First-principles data

1. YLuO3 in P3m1, 1 + 1 superlattice: PBE volume 13.2 Å³/atom
2. WSeTe, sheet, two layers, turned 180°, Te over Se: r2SCAN (remark: doubtful) electron affinity 4.60 eV
3. vanadium chromium molybdenum nitride VCrMo2N4 in P-3m1, superlattice with 1/1 periodicity: PBE (remark: doubtful) density of states within about 0.4 eV of the Fermi level 0.588 states/eV per atom
4. SnHfSrBaO6 in R-3m, superlattice with 2/2 periodicity: PBE formation energy -2.80 eV/atom
5. CdZnSSe in R3m: PBE+D3(BJ) volume 23.8 Å³/atom
6. zirconium carbosulfide MAX phase: PBEsol density of states within about 0.4 eV of the Fermi level 0.227 states/eV per atom
7. manganese bismuth telluride MnBi2Te4, 2D sheet, bilayer, parallel stacking, Te over Te: PBE+rVV10L+U ionization potential 4.74 eV
8. L12 PtFe3 in Pm-3m: LDA density of states within about 0.4 eV of the Fermi level 1.468 states/eV per atom, spin polarisation near the Fermi level -7.00 %, largest spin moment on one atom 2.403 μB [observed: ordered moment 2.7 μB (for Fe)]
9. Mg2ZnCdO4 in P-4m2, 1 + 1 superlattice: MACE-MPA-0 (machine-learned potential) formation energy -2.05 eV/atom
10. indium monoselenide, 2D sheet, bilayer, one layer rotated by 180°, Se at the hollow site: r²SCAN+rVV10 binding energy of the two layers 0.234 J/m²
11. tin(IV) sulfide, 2D sheet, bilayer, 180° twist, S on top of S: PBEsol+D3(BJ) ionization potential 7.06 eV
12. molybdenum mononitride in P63/mmc: PBE density of states within about 0.4 eV of the Fermi level 0.401 states/eV per atom